Calculated properties

Calculations on CdSnF6 in Fm-3m with GGA-PBEsol yield a calculated E_g (direct) of 3.651 eV.
Calculations on ZrVI6 in P-31m with rVV10 (remark: not the ground state) yield a net spin moment of 0.37 μB/atom.
With PBEsol+D3(BJ), we obtain for In3GaTeSeS2 in Cm a hole eff. mass (directional harmonic avg.) of 0.161 m_e and an energy relative to the composition-weighted average of Ga4TeSeS2 and In4TeSeS2 in their Cm forms of -0.650 meV atom⁻¹.
With PET-OMat-S (machine-learned potential), we obtain for Zn2Ga2Sn2Sb5P in C2 a B_0 of 44 GPa.
Calculations on NbMo2Al9 in Fmmm with rev-vdW-DF2 yield a volume of 15.3 Å3/atom.
Calculations on Sr2InSbO6 in C2/m with HSE yield a volume of 13.3 Å3/atom.
Calculations on K2NiF4-type dibarium stannate (+3% uniaxial deformation along [100]) with GGA-PBEsol yield a calculated E_g (direct) of 3.050 eV.
With HSE, we obtain for BaSr3Cd4In4 in Pm a volume of 30.6 Å3/atom.
Experimentally, LuTaO4 (P2/c) has a volume of 11.92 Å³/atom (diffraction). Calculations on M-type lutetium orthotantalate in C2/c with PET-OMAD-S+D3(BJ) (machine-learned potential) yield a volume of 11.6 Å3/atom.
Calculations on GaB2P2Sb in P3m1 with HSE (remark: without LO-TO splitting) yield a highest phonon wavenumber at q = 0 (without LO–TO splitting) of 737 1/cm.
With SCAN+rVV10, we obtain for cobalt distannide in I4/mcm an enthalpy of formation of 0.04 eV/atom.
Calculations on Co3NiRu4 in Im-3m with HSE (remark: doubtful; without LO-TO splitting) yield a highest phonon wavenumber at q = 0 (without LO–TO splitting) of 279 1/cm.